Computed values

CrB-type VB, under biaxial strain of +2.4% in the (100) plane by optB88-vdW → electronic DOS in a window of about ±0.2 eV centered on the Fermi energy 0.341 states/eV per atom, average electron speed at the Fermi level 3.788 10⁵ m/s, strain-induced change in total energy 19.23 meV/atom, average in-plane stress (tensile positive) 13.46 GPa
monoclinic Ir2CoNi (C2/m, #12) by PBEsol → net magnetic moment μ 0.57 Bohr magnetons per atom
Fe6Al3VSi2 (Cmmm), +1.6% uniaxial strain along [001], other dimensions held by r2SCAN → ⟨d_NN⟩ 2.402 Å, shortest Al nearest-neighbour distance 2.462 Å, longest Al–X distance (X = first-shell neighbor) 2.865 Å
tetragonal LaAgMo2O8 (I-4, #82), (001) biaxial strain, ε_∥ = +3%, ε_⊥ = 0 by DD-RSH-CAM → calculated E_gap 5.79 eV
trigonal RbMgInCl6 (P312, #149), cell parameters taken from RbMgBiCl6 by r2SCAN → min. optical phonon freq. at Γ (imag. as negative) 53.35 cm-1, one-third of the trace of the high-frequency dielectric tensor 2.470, polarization-averaged long-wavelength refractive index 1.572, Δn (n_e − n_o) -0.088
Ra3SrO4 (Cmmm) by r2SCAN → calculated direct gap E_g,dir 2.194 eV
TiWAl (Cmcm) by PET-OMat-S (machine-learned potential) → Hill-averaged shear modulus G_H 60.53 GPa, polycrystalline Young's modulus (Hill) 161.7 GPa, Hill-averaged Poisson ratio 0.336, isotropic aggregate V_P 5.200 km/s, shear sound speed (polycrystalline) 2.586 km/s, θ_D from elastic constants 344.2 K
tetragonal Ru2W2CN (I-4m2, #119) by r2SCAN → electronic DOS in a window of about ±0.2 eV centered on the Fermi energy 0.851 states/eV per atom, intraband plasma frequency ω_p (isotropic average) 4.588 eV, ω_p (basal plane) 4.914 eV, unscreened plasma frequency along c 3.854 eV, ρ_0λ averaged over transport directions 8.238 10⁻¹⁶ Ω m², basal-plane resistivity scaling figure of merit (ρ_0λ) 7.240 10⁻¹⁶ Ω m²
Y2NO (C2/m) by BLYP → calculated E_gap 0.00 eV
Pt3SSe5 (R3) by r²SCAN+D3(BJ) → electronic DOS in a window of about ±0.4 eV centered on the Fermi energy 0.146 states/eV per atom
orthorhombic BaCO3 (Imm2, #44) by PBEsol → mean atomic volume 15.7 A^3/atom [lab value: BaCO3 (Pnma): volume 15.22 Å³/atom (diffraction)]
chalcopyrite ZnSiN2, under biaxial strain of -2% in the (110) plane by GAM → calculated direct gap E_g,dir 3.854 eV
tetragonal NaBeP (P4/nmm, #129) by PBEsol → one-third of the trace of the high-frequency dielectric tensor 7.532, polarization-averaged long-wavelength refractive index 2.744
NbMo2SiC4 (P3m1) by SevenNet-l3i5 (machine-learned potential) (remark: doubtful: it relaxed to a cell whose proportions differ from the given one's by over 8%) → min. optical phonon freq. at Γ (imag. as negative) 79.29 cm-1
tetragonal In2AlN3 (I-4m2, #119), under biaxial strain of -0.75% in the (001) plane by PBEsol on HSE06 bands + SOC → directionally averaged electron mobility at 300 K 1543 cm²/Vs, electron mobility (strain-plane average, 300 K) 1625 cm²/Vs, cross-plane electron mobility (normal to the strained plane, 300 K) 1380 cm²/Vs, p-type carrier mobility at 300 K (orientational average) 77.32 cm²/Vs, mean μ_p within the strained plane at T = 300 K 79.68 cm²/Vs, out-of-plane hole mobility at 300 K (normal to the strain plane) 72.62 cm²/Vs
ZrTaSnS6 (P3m1) by HSE06+D3(BJ) → electronic DOS in a window of about ±0.2 eV centered on the Fermi energy 0.223 states/eV per atom
trigonal Mg5HgS2Te4 (P3m1, #156) by PET-OMat-S (machine-learned potential) → mean atomic volume 30.8 A^3/atom
Li2YInSeS3 (Pm) by PBEsol → calculated E_gap 0.96 eV
Li2BaSe2 (P-3m1), on the lattice of Li2SrSe2 by HSE06 → calculated direct gap E_g,dir 3.726 eV
tetragonal BiNbO4 (I4_1/a, #88) by HSE06+BSE → binding energy of the first direct exciton 0.327 eV, photon energy of the first optically allowed exciton resonance 4.014 eV, index of refraction at 589 nm (excitons included) 2.611
YCu3P (P4mm) by rSCAN → electronic DOS in a window of about ±0.2 eV centered on the Fermi energy 0.330 states/eV per atom
cubic Rb2SCl6 (Fm-3m, #225), cell parameters taken from Rb2SeCl6 by LDA → min. optical phonon freq. at Γ (imag. as negative) 56.25 cm-1, one-third of the trace of the high-frequency dielectric tensor 4.066, polarization-averaged long-wavelength refractive index 2.016, Δn (n_e − n_o) 0.000
monoclinic AlInGaBSb2As2 (Pm, #6) by r²SCANh+SOC → mean atomic volume 24.2 A^3/atom
monoclinic Li2ZnSnSe2Te2 (C2, #5), cell parameters taken from Li2CdSnSe2Te2 by r²SCAN+rVV10 → calculated direct gap E_g,dir 1.069 eV
trigonal ordered In0.5Ga0.5Se (P3m1, #156) by r²SCAN+D3(BJ) (remark: without LO-TO splitting) → top zone-centre optical mode 270 cm-1
monoclinic Pd3Ag2Sn (P2/m, #10) by r2SCAN → electronic DOS in a window of about ±0.4 eV centered on the Fermi energy 0.287 states/eV per atom
tetragonal PtNi3Si2 (P4mm, #99) by PBEsol → mean atomic volume 11.9 A^3/atom
CsIF6 (R-3), -2% biaxial strain in the (10-10) plane by LDA → mean atomic volume 15.9 A^3/atom
tetragonal LaAgSi (I4_1md, #109) by optB88-vdW (remark: doubtful: it includes the strain energy of another functional's geometry) → formation energy from the elements -0.49 eV per atom
rhombohedral Zr2ZnGa3 (R-3m, #166) by rev-vdW-DF2 → electronic DOS in a window of about ±0.2 eV centered on the Fermi energy 0.528 states/eV per atom
monoclinic ordered Zr0.5Ti0.5Nb2Mo3 (C2/m, #12) by PET-OMat-S (machine-learned potential) (remark: without LO-TO splitting) → top zone-centre optical mode 245 cm-1
ZrPd2Ga (Fm-3m) by MS2 → electronic DOS in a window of about ±0.2 eV centered on the Fermi energy 0.648 states/eV per atom, average electron speed at the Fermi level 3.944 10⁵ m/s